DFT results

## ordered Cd0.5Zn0.5O in #8, +1% strain applied along the [010] axis
DFT (PBE) results
lattice constant a: 11.37 Å
lattice constant b: 3.444 Å
lattice constant c: 5.982 Å
density: 6.045 g/cm³
mean distance to the nearest neighbour: 2.053 Å
shortest distance from O to its first shell of neighbours: 1.985 Å

## TiO2 in P3221, +0.8% uniaxial strain along [1-100]
r2SCAN meta-GGA results
calculated smallest direct gap: 3.953 eV
experiment: unstrained TiO2 (anatase, I41/amd): smallest direct gap = 3.98 eV (experiment quoted from earlier work)

## ordered Cd0.5Zn0.5Te in #156, uniaxially strained by -3% along [11-20], zero transverse strain
bond-order (force field) results
lowest optical phonon at the zone centre (negative if imaginary): 61.04 cm⁻¹

## Mg2ZnO3 in #164, ε_biax = +0.5% in the (11-20) plane
PBEsol+D3 results
electron effective mass: 0.30 electron masses

## CdI2-type MgCl2, ε_biax = +1% in the (0001) plane
PET-OMat-S+D3(BJ) (machine-learned potential) results
energy relative to the unstrained cell: 1.135 meV/atom
mean in-plane stress, positive in tension: 0.821 GPa

## MoCoNiSi6 in #107
MACE-MPA-0 (machine-learned potential) results
remark: without LO-TO splitting
highest zone-center phonon: 393 cm⁻¹

## ordered AlP0.5As0.5 in #156, uniaxially strained by -2.4% along [0001], zero transverse strain
mBJ results
calculated band gap: 2.30 eV

## Ba2CoS2Br2 in I4/mmm, spins ferromagnetic
DFT (PBE) results
density of states within about 0.4 eV of the Fermi level: 0.569 states/eV per atom
spin polarisation near the Fermi level: -80.10 %
largest spin moment on one atom: 1.884 μB

## Ta2NbCo9 in #123
DFT (PBE) results
lattice constant a: 3.638 Å
lattice constant c: 10.91 Å
density: 11.32 g/cm³
mean distance to the nearest neighbour: 2.571 Å
shortest distance from Nb to its first shell of neighbours: 2.569 Å
longest distance from Nb to its first shell of neighbours: 2.573 Å

## FeCo2Ni in #123, ε_biax = +2.4% in the (001) plane
DFT (PBEsol) results
calculated band gap: 0.00 eV

## Mn3Al in #139
optB86b-vdW results
volume: 12.1 Å³ per atom

## Ba5As3H in P63/mcm
PET-OMAD-S (machine-learned potential) results
remark: without LO-TO splitting
highest zone-center phonon: 588 cm⁻¹

## Ta2NbN3 in #174, ε_biax = +0.5% in the (0001) plane
DFT (PBEsol) results
density of states within about 0.2 eV of the Fermi level: 0.106 states/eV per atom
energy relative to the unstrained cell: 1.128 meV/atom
mean in-plane stress, positive in tension: 3.401 GPa

## ordered MoS1.5Se0.5 in #156, +3% strain applied along the [1-100] axis
PBE+D3(BJ) results
calculated band gap: 0.57 eV
experiment: MoS1.5Se0.5 (alloy, P63/mmc): optical gap = 1.79 eV (1 layer, photoluminescence)

## MnFeCo3Ni3 in #115, ε_biax = -1% in the (001) plane
DFT (PBEsol) results
magnetic moment: 1.39 μB per atom

## CdZnS2 in P-4m2
DFT (PBEsol) results
formation energy: -0.70 eV per atom

## InB3N4 in #215
r²SCAN+D4 results
calculated smallest direct gap: 3.876 eV

## Ag in #139
DFT (PBE) results
volume: 18.0 Å³ per atom
experiment: Ag (Fm-3m): volume = 17.05 Å³/atom (293 K, diffraction)

## HfGe3O8 in #6
SevenNet-l3i5 (machine-learned potential) results
volume: 15.0 Å³ per atom

## Si3GeAs4SeO in #1
DFT (PBEsol) results
remark: doubtful
hole mass (harmonic mean over directions): 0.272 m_e

## Ga3NO3 in #166, +2% strain applied along the [11-20] axis
GFN1-xTB (tight binding) results
volume: 11.4 Å³ per atom

## TeSi3O8 in #5
DFT (PBEsol) results
lattice constant a: 7.643 Å
lattice constant b: 6.292 Å
lattice constant c: 7.800 Å
density: 3.026 g/cm³
mean distance to the nearest neighbour: 1.649 Å
β of the conventional cell: 96.13 °

## ScNbN2O in #65
DFT (PBE) results
lowest optical phonon at the zone centre (negative if imaginary): 72.83 cm⁻¹
mean electronic relative permittivity: 6.526
long-wavelength refractive index (mean over directions): 2.554

## ordered MoSe1.25S0.75 in #8, -1% strain applied along the [010] axis
HSE06@PBE results
calculated smallest direct gap: 1.836 eV

## ordered ZnSe0.8Te0.2 in #119
PET-OMAD-S (machine-learned potential) results
volume: 23.5 Å³ per atom

## 3R-WS2 in #160, -1% strain applied along the [0001] axis
PBE+D3(BJ) results
mean transverse strain: 0.052 %

## ordered Sc0.8In0.2N in #166
DFT (PBE) results
remark: doubtful: it includes the strain energy of another functional's geometry
formation energy: -1.50 eV per atom

## TaAs in #194
DFT (PBE) results
density of states within about 0.2 eV of the Fermi level: 0.323 states/eV per atom

## In3GaTe2Se2, atomically thin sheet, uniaxial strain of +2% in the sheet plane, transverse to the shortest primitive vector, no Poisson relaxation
HSE06 hybrid DFT results
calculated band gap: 1.99 eV

## GaBAs2 in #160, ε_biax = +1% in the (10-10) plane
GW (G0W0 from PBE) results
calculated band gap: 0.66 eV

## double perovskite Ba2NaReO6
DFT (PBEsol) results
volume: 14.0 Å³ per atom
experiment: volume = 14.18 Å³/atom (diffraction)

## TaNb5N6 in #12, ε_biax = +1% in the (001) plane
PET-MAD-S 1.6 (machine-learned potential) results
energy relative to the unstrained cell: 3.403 meV/atom
mean in-plane stress, positive in tension: 4.946 GPa